Calculated properties

Calculations on Li4MnCo3O8 in #166 with r²SCAN (remark: doubtful: the run may have ended in a false, metastable or unconverged electronic or spin state) yield a maximum local spin moment of 2.847 Bohr magnetons.
With PBE, we obtain for AuFeOTe in #67 (-2.25% equibiaxial strain in (001), other strain components zero) a maximum local spin moment of 3.074 Bohr magnetons, a strain energy of 11.35 meV per atom and a mean in-plane stress σ∥ (positive = tensile) of -4.467 GPa.
With r²SCAN, we obtain for CdNi3Sn4O12 in #204 a maximum local spin moment of 1.680 Bohr magnetons.
Calculations on Cr4Ir2O9F2 in #12 with r²SCAN yield a maximum local spin moment of 2.710 Bohr magnetons.
With PBE, we obtain for LiMn2N2F2 in #8 (under biaxial strain of +0.5% in the (001) plane) (remark: not the ground state) a maximum local spin moment of 3.764 Bohr magnetons, a strain energy of 0.211 meV per atom and a mean in-plane stress σ∥ (positive = tensile) of 0.925 GPa.
Calculations on Ba3CaV2O9 in P63/mmc with PBE+U yield a maximum local spin moment of 0.000 Bohr magnetons.
With optB88-vdW, we obtain for VBrCl in #8 (+1% [100] uniaxial strain, lateral dimensions fixed) a maximum local spin moment of 2.738 Bohr magnetons.
Calculations on CaVIn9 in P63/mmc with PBE yield a maximum local spin moment of 2.130 Bohr magnetons.
With BLYP, we obtain for Ag2GaVTe4 in I-4 (+2% uniaxial strain along [001]) a maximum local spin moment of 2.076 Bohr magnetons, a strain energy of 0.570 meV per atom and an axial stress under uniaxial loading (tensile positive) of 0.428 GPa.
With PBE, we obtain for Zr2Co3Pd3 in #194 a maximum local spin moment of 1.040 Bohr magnetons.
Calculations on V4AlTe8 in #216 with r²SCAN yield a maximum local spin moment of 1.886 Bohr magnetons.
Calculations on CdMnTe2 in #156 (using the CdZnTe2 cell parameters) with PBE yield a maximum local spin moment of 4.176 Bohr magnetons.
With PBEsol, we obtain for half-Heusler TiNiSi (using the VNiSi cell parameters) a maximum local spin moment of 0.000 Bohr magnetons.
Calculations on Y3NiO6 in #36 with PBE+U yield a maximum local spin moment of 2.040 Bohr magnetons.
With PBEsol, we obtain for Na4VSiF12 in #166 a maximum local spin moment of 0.940 Bohr magnetons.
With rev-vdW-DF2, we obtain for MnPS3 in C2/m (+0.8% biaxial strain in the (001) plane) a maximum local spin moment of 4.170 Bohr magnetons, a strain energy of 0.910 meV per atom and a mean in-plane stress σ∥ (positive = tensile) of 1.027 GPa. Experiment gives unstrained MnPS3 (C2/m) an ordered moment of 4.43 μB (for Mn, by neutron diffraction).
Calculations on YCrO3 in #62 (under +1.2% shear between [100] and [001]) with PBE+U (remark: not the ground state) yield a maximum local spin moment of 2.914 Bohr magnetons. Experiment gives unstrained YCrO3 (orthorhombic perovskite, Pnma) an ordered moment of 3 μB (for Cr, neutron diffraction).
Calculations on CsCl-type CoAl with PBEsol (remark: doubtful) yield a maximum local spin moment of 0.000 Bohr magnetons.
Calculations on Nb3VO8 in Cmmm (-2% uniaxial strain along [010]) with PBEsol (remark: not the ground state; doubtful: the result may have an error that comes from the set-up or the analysis) yield a maximum local spin moment of 1.440 Bohr magnetons.
With PBE+U, we obtain for RbNiPO4 in #33 a maximum local spin moment of 1.810 Bohr magnetons.
Calculations on LiNiRhF6 in #102 with PBE+U yield a maximum local spin moment of 1.840 Bohr magnetons.
Calculations on BaFeGe in #62 with PBE yield a maximum local spin moment of 2.170 Bohr magnetons.
With PBE, we obtain for MnFe2Al in #139 (+1.5% equibiaxial strain in (100), other strain components zero) a maximum local spin moment of 2.168 Bohr magnetons.
With HSEsol, we obtain for VO2 in #141 a maximum local spin moment of 1.022 Bohr magnetons.
With LDA+U, we obtain for HfVO4 in #4 (ferromagnetic (010) planes stacked antiferromagnetically) a maximum local spin moment of 1.017 Bohr magnetons.
With r²SCAN, we obtain for ScBiFe2O6 in #146 a maximum local spin moment of 3.957 Bohr magnetons.
With r²SCAN, we obtain for RbAgMnO3 in #33 a maximum local spin moment of 2.910 Bohr magnetons.
With PBE, we obtain for Y2Mn2AlB2 in #15 a maximum local spin moment of 0.000 Bohr magnetons.
Calculations on Li8VO6 in #148 with WC yield a maximum local spin moment of 0.941 Bohr magnetons.
Calculations on cubic perovskite KMnF3 in #221 (FM state) with r²SCAN yield a maximum local spin moment of 4.623 Bohr magnetons. As measured, KMnF3 (perovskite, Pm-3m) has an ordered moment of 5.1 μB (for Mn, neutron diffraction).
Calculations on Ag2FeAlF7 in #74 with PBE+U yield a maximum local spin moment of 3.790 Bohr magnetons.
Calculations on CrSBr in #59 with PBE yield a maximum local spin moment of 2.804 Bohr magnetons. When CrSBr (Pmmn) is measured, the ordered moment is 3.09 μB (orthorhombic FeOCl-type, for Cr, 1.8 K, neutron powder diffraction).